(010) Tl2HgSe2 surface (Pbam), 22.8-Å-thick slab | r2SCAN+rVV10 | computed smallest direct gap 1.106 eV
(010) Cs2Se surface (Fdd2), 19.2-Å-thick slab | HSE06 | computed smallest direct gap 2.549 eV
MgZn2S3 (Imm2) | sX-LDA | computed smallest direct gap 3.248 eV
(100) AlB5N6 surface (C2), 4.0-Å-thick slab | TASK | computed smallest direct gap 1.527 eV
GeAs2 (Pbam) | TM | computed smallest direct gap 0.849 eV; vs expt.: band gap 1.06 eV
CdF2 (P42/mnm), (110) surface, 10.8 Å film | HSEsol+SOC | computed smallest direct gap 4.373 eV; vs expt.: bulk CdF2 (Fm-3m): smallest direct gap 8.7 eV
AgTaO3 (P4/mbm), (100) surface, 8.3 Å film | HSE06 | computed smallest direct gap 3.575 eV
CdHgTe2 (P21/c), isolated sheet, 1L | r2SCAN+D3(BJ) | computed smallest direct gap 1.710 eV
(10-10) LiRhSe2 surface (P-3m1), 9.8-Å-thick slab | HSE06 | computed smallest direct gap 0.530 eV
(100) Ca2HfO4 surface (Pbam), 5.7-Å-thick slab | HISS | computed smallest direct gap 3.594 eV
(110) Sr2Sn3O8 surface (C2/m), 16.7-Å-thick slab | HSE06 | computed smallest direct gap 3.676 eV
MgHg3Te4 (R3m) | HSE06 | computed smallest direct gap 0.392 eV
(001) Zn2WO4 surface (C2/c), 4.3-Å-thick slab | SOGGA (remark: doubtful: the cells may differ in a second way, such as a distortion that only some of them made, so their differences needn't come from the stated change) | computed smallest direct gap 1.169 eV
YHOS (P21/m), (010) surface, 3.9 Å film | HSE06 | computed smallest direct gap 4.255 eV
(100) tetragonal double perovskite Sr2ZnWO6 surface, 5.5-Å-thick slab | r2SCAN | computed smallest direct gap 3.457 eV
(0001) AcAt3 surface (P63/m), 7.4-Å-thick slab | HSE06 | computed smallest direct gap 2.979 eV